[GLLB-SC] monoclinic TaNbO₅ (P2/m) (remark: doubtful: the cells may differ in a second way, such as a distortion that only some of them made, so their differences needn't come from the stated change): theoretical VBM–CBM gap = 3.99 eV
[PBEsol] orthorhombic Sr₂BiNbO₆ (Pmm2), under an applied pressure of 4 GPa: theoretical VBM–CBM gap = 1.12 eV
[HSE06@PBE] thallium indium disulfide-II (R3̄m): theoretical VBM–CBM gap = 1.01 eV [observed: TlInS2 (C2/c): band gap 2.2 eV (indirect)]
[LDA] trigonal In₂CrO₆ (P3̄1m), +1.5% uniaxial deformation along [0001]: theoretical VBM–CBM gap = 0.54 eV
[HSE06@PBE] WHfSi2O8 (Imm2): theoretical VBM–CBM gap = 1.47 eV
[PBEsol] Sr2FeTaO6 (P4/mmm): theoretical VBM–CBM gap = 0.00 eV [observed: Sr2FeTaO6 (alloy, Pnma): band gap 2.08 eV (nanostructure, diffuse reflectance)]
[HSE06] orthorhombic Sr₂ZrTiO₆ (Amm2): theoretical VBM–CBM gap = 4.22 eV
[r2SCAN] CrTaS4 (P-6m2): theoretical VBM–CBM gap = 0.00 eV
[HSE06] trigonal lanthanum scandate (P3m1), under an applied pressure of 4 GPa: theoretical VBM–CBM gap = 5.23 eV [observed: LaScO3 (Pnma) at ambient pressure: band gap 6.0 eV (onset of optical conductivity)]
[PBE] trigonal CaMn₂P₂ (P3̄m1), NM calculation: theoretical VBM–CBM gap = 0.00 eV
[HSE06@PBE] perovskite barium stannate: theoretical VBM–CBM gap = 2.02 eV [observed: band gap 3.1 eV (perovskite)]
[AM05] tetragonal tungsten trioxide (P4̄2₁m), ε_biax = +1.5% in the (001) plane: theoretical VBM–CBM gap = 1.55 eV [observed: unstrained WO3 (phase not stated): band gap 2.7 eV (indirect, approximate)]
[PBE] orthorhombic Ga₃AlSb₄ (Amm2), -2% uniaxial deformation along [010]: theoretical VBM–CBM gap = 0.00 eV
[PBE] NaTlF4 (R-3m): theoretical VBM–CBM gap = 2.28 eV
[PBE] cubic Ag₂NiSn (Fm3̄m), at the lattice parameters of Cu₂NiSn: theoretical VBM–CBM gap = 0.00 eV
[SCAN] rhombohedral Ru₄GeSi₃ (R3), +4.5% uniaxial deformation along [0001] (remark: doubtful: the k-points may have missed a band edge, or a crossing of bands): theoretical VBM–CBM gap = 0.18 eV